Computed values

| Formula | Symmetry | Method | V(300 K) from an ML potential including phonons [Å^3/atom] | experiment |
|---|---|---|---|---|
| monoclinic O$_6$SnTa$_2$ | C2/c | a learned potential, at 300 K with vibrations, on a structure that the potential relaxed and DFT didn't | 12.86 | O6SnTa2 (Cc): volume = 12.85 Å³/atom (diffraction) |